Simulation summary

Calculations on the (110) surface of AlSb [F-43m] (4.4 Å film) with GGA-PBEsol yield an electron affinity (EA) of 3.80 eV. In the lab, it shows an electron affinity of 3.65 eV (single crystal, (110) face, photoelectric threshold minus gap). Calculations on a neutral Mn vacancy in MnS [R-3m] (28-atom cell, Mn-rich) with r²SCAN yield an energy of formation of 2.78 eV. Calculations on the (110) facet of NiPtSi₂ [P4mm] (9.2 Å thick film) with GGA-PBE (remark: doubtful: it includes the strain energy of another functional's geometry) yield a specific surface energy of 0.67 J/m². With GGA-PBEsol, we obtain for a neutral S vacancy in a sheet of WS2 (36-atom cell) an ionization potential (IP) of 5.68 eV. Calculations on the (100) facet of SnMnCu₂ [Ama2] (6.4 Å thick film) with GGA-PBEsol (remark: not the ground state) yield a specific surface energy of 1.19 J/m². With PET-OMAD-S (machine-learned potential), we obtain for CaAsP2 [C2/m] an incompressibility of 50 GPa. Calculations on a two-dimensional structure of PbMgO₂ [P4mm] (1 ML) with LDA yield a cleaving energy of 0.27 J/m². With GGA-PBE, we obtain for GaAl2P3 [P3m1] a calculated maximum gap around the Fermi energy of 1.568 eV and a calculated E_LUMO − E_HOMO of 1.568 eV. Calculations on ZnSnSb2 [I-42d] with HSE yield a calculated E_g^dir of 0.312 eV. When it is measured, the band gap is 0.4 eV (chalcopyrite). With GGA-PBE, we obtain for a Zn-on-Al substitution in B3 aluminum arsenide (site fraction 1/16) a calculated maximum gap around the Fermi energy of 1.456 eV and a calculated E_LUMO − E_HOMO of 0.000 eV. In the lab, undoped AlAs (F-43m) shows a band gap of 2.16 eV (298 K). With GGA-PBEsol, we obtain for the (001) facet of GeSiO₄ [P2₁] (14.1 Å thick film) an ionization potential (IP) of 8.08 eV. With PET-OMat-S (machine-learned potential), we obtain for B₄N₃P [Cm] a Hill-averaged shear modulus G_H of 235.7 GPa, an aggregate Young's modulus Y (VRH) of 549.4 GPa, a Voigt-Reuss-Hill Poisson ratio ν_VRH of 0.166, a Vickers hardness (empirical model) of 35.59 GPa, a longitudinal wave speed c_L in a polycrystal of 13.34 km/s and a polycrystalline transverse sound velocity of 8.444 km/s. With vdW-DF-cx, we obtain for the (10-10) surface of wurtzite GaN [P63mc] (11.2 Å film) an electron affinity (EA) of 4.39 eV. Experimentally, it has an electron affinity of 4.06 eV ((10-10) face, scanning tunnelling spectroscopy in vacuum). With LDA, we obtain for the (112̄0) facet of NbSiC₂ [P6₃mc] (8.0 Å thick film) an E_vac − E_F of 3.89 eV. Calculations on a neutral Ga vacancy in Pb₃Ga [P6₃/mmc] (24-atom supercell) with GGA-PBE yield an avg. 1NN radial relaxation around the defect (+ outward, − inward) of 0.013 angstrom and a largest host-atom relaxation distance of 0.066 angstrom. Calculations on Ti₃CN₂ [Immm] with MACE-MPA-0 (machine-learned potential) yield a cell volume per atom of 9.7 Å3/atom. With r²SCAN, we obtain for the (010) surface of W3Mo2 [Fmmm] (6.7 Å film) an E_vac − E_F of 4.86 eV. Calculations on a neutral Bi-on-Sb antisite defect in a sheet of BiSbTe₃ (20-atom supercell) with LDA yield an electron affinity (EA) of 4.73 eV. With MACE-MPA-0 (machine-learned potential), we obtain for a neutral Al vacancy in ZnAlInSe4 [I-4] (35-atom cell, from the pure elements) an energy of formation of 4.57 eV. With GGA-PBEsol, we obtain for a Bi-on-Ge substitution (site 2 of 6) in SiGe [Cm] (16.7% Bi doping) a calculated E_LUMO − E_HOMO of 0.000 eV. Calculations on the (010) facet of Ti₅CN₄ [Immm] (4.3 Å thick film) with r²SCAN yield an E_vac − E_F of 2.63 eV. Calculations on an Y-on-Zr substitution (site 1 of 2) in Zr₃HfO₈ [P4̄m2] (16.7% Y doping) with GGA-PBE (remark: doubtful) yield a calculated maximum gap around the Fermi energy of 4.199 eV. Calculations on Sn₄Cu [Ccce] with MACE-MPA-0 (machine-learned potential) yield a cell volume per atom of 24.6 Å3/atom. Calculations on a S-on-Sb substitution (site 6 of 6) in AlGa₃In₂Sb₆ [P3m1] (site fraction 1/18) with PBEsol+D3(BJ) (remark: doubtful: it includes the strain energy of another functional's geometry) yield a substitution energy E_sub of -0.45 eV.